Ga2GeSe (I-42d, no. 122) by PBEsol+D3(BJ) → effective mass of electrons 0.03 m0
CaLuTeSe (R3m) by PBEsol → formation energy -1.60 eV/atom
CsCuS (P63/mmc) by PET-OMAD-S (machine-learned potential) → bulk modulus K 45 GPa
ordered Ga0.25Al0.75Sb0.75As0.25 (Pmm2, no. 25), -1.5% (100) biaxial strain by r²SCAN → calculated energy band gap 0.82 eV
wurtzite-stannite MgCu2SiSe4 by HISS+SOC → calculated lowest direct band-gap energy E_dir 2.576 eV
KBiNb2O6 (P4mm, no. 99) by HSE06 → formation energy -2.08 eV/atom
MgZn3S3Te (P3m1) by PET-OMAD-S+D3(BJ) (machine-learned potential) (remark: without LO-TO splitting) → top zone-centre optical mode 400 1/cm
monoclinic zirconium oxide (P21/c, no. 14), uniaxial strain ∥ [010]: -1.2% by PBEsol0 → calculated lowest direct band-gap energy E_dir 6.012 eV [experiment: unstrained ZrO2 (monoclinic, P21/c): smallest direct gap = 5.3 eV (electron energy loss spectroscopy)]
Na2Pb2S3 (C2/m), -0.75% uniaxial strain along [001] by r²SCAN → maximum distance from S to its first-shell neighbors 3.047 angstrom, mean ε_trans 0.180 %
half-Heusler ZrRhBi, -2% (001) biaxial strain by PBEsol → ΔE vs. the undeformed cell 12.47 meV atom⁻¹, average in-plane stress (tensile positive) -4.738 GPa
HgPbSn2S3Se (Pm, no. 6) by PBEsol → arithmetic mean of the Voigt and Reuss shear moduli 18.24 GPa, Hill-averaged Young's modulus 46.44 GPa, VRH Poisson's ratio 0.273, longitudinal wave velocity of the polycrystalline aggregate 2.900 km/s, polycrystalline shear wave velocity 1.621 km/s, elastic-constant Debye temperature TD 184.9 K
ordered Ba0.5Sr0.5SO3 (R-3, no. 148) by PBEsol → bulk modulus K 48 GPa